Simulation summary

formula & space group & case & theory & remark & result & lab value \\
\hline
CsRbLiInH$_{6}$ & No. 156 & under biaxial strain of +1.6% in the (0001) plane & HISS+SOC & - & calculated direct gap E$_{g}$,dir 3.005 eV & - \\
Ag$_{3}$Cu$_{2}$ & No. 69 & - & r2SCAN+SOC & - & electronic density of states near the Fermi level (within about 0.4 eV) 0.263 states/eV per atom & - \\
BaLaZr$_{2}$O$_{6}$ & No. 123 & - & optPBE-vdW & - & volume 14.9 Å^3/atom & - \\
LuScHf$_{2}$Ge$_{8}$ & No. 8 & - & optB88-vdW & - & ΔE$_{f}$ -0.48 eV per atom & - \\
In$_{2}$AlGaB$_{2}$N$_{6}$ & No. 1 & under 1.5 GPa & HSE06 & - & calculated direct gap E$_{g}$,dir 3.197 eV & - \\
LiSc$_{2}$TaO$_{6}$ & No. 146 & - & WC & - & lowest ω$_{opt}$(Γ) (< 0 if imaginary) 164.2 cm^-1 & - \\
BaCaMgAu$_{2}$ & No. 119 & - & PET-OMAD-S (machine-learned potential) & - & volume 27.2 Å^3/atom & - \\
GeMoO$_{4}$ & No. 109 & - & r2SCAN & - & volume 10.4 Å^3/atom & - \\
Sb$_{2}$Se$_{2}$Te & No. 166 & uniaxial [11$\bar{2}$0] strain of -3% & LDA & - & strain energy per atom 5.063 meV per atom; applied uniaxial stress (σ > 0 for tension) -1.988 GPa & - \\
Cu$_{2}$TlAlS$_{3}$Se & No. 1 & - & r2SCAN+D3(BJ)+SOC & - & volume 20.6 Å^3/atom & - \\
MgVRu$_{2}$ & No. 123 & - & PET-OMat-S (machine-learned potential) & - & volume 14.4 Å^3/atom & - \\
LaCuAuAg & No. 160 & - & r2SCAN+SOC & - & electronic density of states near the Fermi level (within about 0.2 eV) 0.566 states/eV per atom; average v$_{F}$ 4.866 10⁵ m/s & - \\
PtTe2 & P-3m1 & - & rVV10 & - & electronic density of states near the Fermi level (within about 0.2 eV) 0.461 states/eV per atom & - \\
orthorhombic PbCl$_{2}$ & - & under 8 GPa & PET-OMAD-S (machine-learned potential) & - & volume 21.7 Å^3/atom & PbCl2 (Pnma) at ambient pressure: volume 25.91 Å³/atom (diffraction) \\
antiperovskite Mn$_{4}$N & No. 221 & under 3 GPa & AM05 & doubtful & calculated electronic band gap 0.00 eV & - \\
Mn$_{2}$RuC$_{6}$As$_{6}$ & No. 162 & - & mBEEF & - & net spin moment 0.67 μB per atom & - \\
TiNbRu6 & P4/mmm & - & PET-OMAD-S (machine-learned potential) & - & G$_{VRH}$ 105.5 GPa; aggregate Young's modulus Y (VRH) 279.4 GPa; elastic stiffness constant C$_{11}$ 356.7 GPa; elastic stiffness constant C$_{12}$ 216.7 GPa; elastic stiffness constant C$_{13}$ 220.6 GPa; elastic stiffness constant C$_{33}$ 350.6 GPa & - \\
BaBi$_{2}$Al$_{2}$O$_{7}$ & No. 155 & - & MACE-MPA-0 (machine-learned potential) & - & lowest ω$_{opt}$(Γ) (< 0 if imaginary) -50.99 cm^-1 & - \\
Zn$_{2}$GeSe$_{4}$ & No. 121 & - & PBEsol & - & volume 23.8 Å^3/atom & - \\
Ga$_{5}$As$_{4}$Bi & No. 44 & - & PET-OMat-S (machine-learned potential) & - & ΔE$_{f}$ -0.23 eV per atom & - \\
HfZrCSe & P-6m2 & on the lattice of HfZrCS & HSE06 & - & calculated electronic band gap 0.00 eV & - \\
ZrW$_{2}$S$_{5}$Se & No. 8 & under biaxial strain of +0.75% in the (001) plane & rev-vdW-DF2 & - & volume 20.3 Å^3/atom & - \\
Sr$_{2}$PN & No. 8 & - & r2SCAN+SOC & - & ΔE$_{f}$ -0.74 eV per atom & - \\
K$_{2}$ZnZrS$_{4}$ & No. 10 & - & WC & - & volume 22.2 Å^3/atom & - \\